DFT results

At the SevenNet-l3i5 (machine-learned potential) level, Sc4GaN5 [I4/mmm, tetragonal] (remark: without LO-TO splitting) shows a highest-frequency Γ mode without LO–TO splitting of 643 cm⁻¹. At the EAM (force field) level, CoNi2Cu4 [Imm2, orthorhombic] (remark: without LO-TO splitting) shows a highest-frequency Γ mode without LO–TO splitting of 294 cm⁻¹. At the PBEsol+D3(BJ) level, double perovskite caesium silver indium bromide [Fm-3m, cubic] (remark: without LO-TO splitting) shows a highest-frequency Γ mode without LO–TO splitting of 188 cm⁻¹. At the SevenNet-0 (machine-learned potential) level, CsAg2In2As3 [P-4m2, tetragonal] (remark: without LO-TO splitting) shows a highest-frequency Γ mode without LO–TO splitting of 166 cm⁻¹. At the PBE level, SiSn [Pmma] (+0.75% biaxial strain in the (001) plane) (remark: without LO-TO splitting) shows a highest-frequency Γ mode without LO–TO splitting of 378 cm⁻¹. According to Stillinger-Weber (force field), HgZnS2 [P3m1, trigonal] (+1.6% strain applied along the [0001] axis) (remark: without LO-TO splitting) has a highest-frequency Γ mode without LO–TO splitting of 443 cm⁻¹. According to PBE+D3(BJ), 2H-SnS2 [P-3m1] (-3.6% biaxial strain in the (0001) plane) (remark: without LO-TO splitting) has a highest-frequency Γ mode without LO–TO splitting of 361 cm⁻¹. As measured, unstrained SnS2 (P-3m1) has a highest zone-centre phonon of 339 cm⁻¹ (single crystal, room-temperature far-infrared reflectivity). At the r2SCAN level, GeSi7C8 [Pm, monoclinic] (remark: without LO-TO splitting) shows a highest-frequency Γ mode without LO–TO splitting of 915 cm⁻¹.